Ru2Ge3 (Pbcn): calculated and measured properties

Debye temperature: calculated: DFT-r2SCAN 451 K | expt.: 435 K (room-temperature modification, 1.5 to 5 K, calorimetric, heat capacity)
Volume: calculated: r2SCAN+rVV10 15.05 Å³/atom; DFT-HSE06 14.94 Å³/atom; DFT-r2SCAN 15.18 Å³/atom; DFT (LDA) 14.67 Å³/atom | expt.: 14.68 Å³/atom (diffraction); 15.11 Å³/atom (diffraction)
Band gap: calculated: r2SCAN+rVV10 0.54 eV; DFT-r2SCAN 0.53 eV; DFT (LDA) 0.40 eV; DD-r2SCANH with spin-orbit coupling 0.70 eV; DFT-HSE06 0.87 eV | expt.: 0.52 eV (orthorhombic, resistivity vs temperature)
Density: calculated: DFT (LDA) 9.51 g/cm³; DFT-r2SCAN 9.19 g/cm³; r2SCAN+rVV10 9.27 g/cm³; DFT-HSE06 9.34 g/cm³ | expt.: 9.23 g/cm³ (orthorhombic)